Calculated properties

* thortveitite-type Sc2Ge2O7 (C2/m): HSE06 with spin-orbit coupling where it matters, at 300 K HSE06 electron DOS mass 0.56 mₑ
* C3Ta2Ti(103) (Immm, No. 71): PET-MAD, on structures that it relaxed and DFT didn't (remark: on (103), nearest to C and Ta) dissociation barrier of adsorbed H2O (MLIP, on MLIP-relaxed structures) 0.60 eV, transition-state energy for H2O dissociation (MLIP energies and geometries) -0.10 eV, E_ads(dissociated H2O, adjacent fragments, MLIP//MLIP) -0.78 eV
* Mg4Mo2O9 (P-3c1), no spin: HSE06 cell volume per atom 10 A^3/atom
* Cr2Si2Th (I4/mmm, No. 139), NM calculation: r²SCAN theoretical density 7.81 g/cm^3, E_coh per atom 4.70 eV/atom, D(E_F) 1.227 per eV per atom [experimental value: Cr2Si2Th (Cr2Si2Th type, I4/mmm): density 7.53 g/cm³ (X-ray density, X-ray diffraction)]
* AuGePr(10-12) (P6_3mc, No. 186): RPBE RPBE-calculated hydrogen adsorption energy ΔE_H* -0.53 eV, ΔE_CO* (RPBE) -0.64 eV, relative adsorption energy E_ad(H) − E_ad(CO) at the RPBE level 0.11 eV
* La36NbO72W5 (P-1, No. 2): r²SCAN theoretical density 6.51 g/cm^3, energy relative to competing phases 9 meV/atom, E_coh per atom 6.94 eV/atom, D(E_F) 0.22 per eV per atom
* CuMo2O8Tm (P2/c, No. 13): HSE06 heat of formation -2.2 eV/atom
* AlSeSi (R-3m, No. 166): r²SCAN shear modulus of elasticity 19 GPa, tensile modulus 46 GPa
* Ag2AsCuS4 (I-4, No. 82): r²SCAN theoretical density 4.77 g/cm^3, energy relative to competing phases 13 meV/atom, E_coh per atom 3.23 eV/atom
* Ba8In6O17(001) (C2/m, No. 12): r²SCAN specific surface energy 0.8 J/m2
* strontium yttrium niobate (Sr2YNbO6) (P2_1/c, No. 14): HSE06 calculated direct gap E_g^dir 4.92 eV, calculated band-gap energy (incl. SOC) 4.89 eV [experimental value: band gap 3.9 eV (powder, diffuse reflectance)]
* BaGa2Mg5(110) (Immm, No. 71): r²SCAN E_vac − E_F 2.8 eV
* GeSe2Sr (Pmc2_1, No. 26): an optimally tuned hybrid with spin-orbit coupling calculated energy gap 1.2 eV
* orthorhombic perovskite zinc metagermanate(102): r²SCAN specific surface energy 1.2 J/m2
* BeHSbSr (P3m1, No. 156): HSE06 calculated direct gap E_g^dir 2.76 eV, calculated band-gap energy (incl. SOC) 1.76 eV
* Bi2O2(SO3) (P1): HSE06 calculated direct gap E_g^dir 3.76 eV, calculated band-gap energy (incl. SOC) 2.55 eV, theoretical density 7.41 g/cm^3, energy relative to competing phases 100 meV/atom
* AuInSr (Pnma, No. 62): PBEsol cell volume per atom 25 A^3/atom
* thorium dodecaboride (ThB12) (Fm-3m, No. 225): PBEsol magnetic moment 0.0 μB per atom
* Sc2O3 (R-3c), Cd on Sc's site: the study of a defect (r2SCAN, against HSE06's band edges) E_form (mid-gap Fermi level, growth conditions favoring the defect) 0.30 eV
* CoSiV6 (Pm-3, No. 200): r²SCAN cell volume per atom 13 A^3/atom
* Mn31N32V (I4/mmm, No. 139): r²SCAN magnetic moment 0.0 μB per atom
* Sr3Al2O6 (R32): r2SCAN0 heat of formation -3.2 eV/atom [experimental value: Sr3Al2O6 (Pa-3): formation enthalpy -844.79 kcal/mol (298 K)]
* CdInSbTe (R3m): r²SCAN bulk elastic modulus 42 GPa
* Rh3Ge7 (Im-3m), (110) surface: r²SCAN E_vac − E_F 4.5 eV
* CaBe2Ge2-type Pd2Sb2Sr(111): r2SCAN+rVV10 E_vac − E_F 4.1 eV
* C2HfNb (P4/mmm, No. 123): r²SCAN shear modulus of elasticity 209 GPa, tensile modulus 501 GPa
* CoGa15Si8Te8 (C2): r2SCAN+rVV10 cell volume per atom 25 A^3/atom
* GdScO3 (Ibca): r²SCAN cell volume per atom 14 A^3/atom [experimental value: GdScO3 (Pnma): volume 12.47 Å³/atom (diffraction)]
* Ge4SeS3 (P-1), Bi on Se's site: r2SCAN+rVV10, against HSE06's band edges donor ionisation energy (E_C − E_D) 1.53 eV, acceptor level above the VBM 0.57 eV, deepest defect level measured from the nearest band edge 0.57 eV, defect PL peak position 0.83 eV, defect capture barrier E_b (classical) 0.75 eV
* CaFe2O4-type strontium yttrate(100): the study of adsorption in HSE06+D4 (starting from r2SCAN's structures) HSE06-D4 E_ad of F 0.138 eV
* CaCl2-type platinic oxide(110): r²SCAN E_vac − E_F 7.0 eV
* FeHfSi (Pnma, No. 62): PBEsol theoretical density 10.28 g/cm^3, energy relative to competing phases -55 meV/atom, D(E_F) 0.37 per eV per atom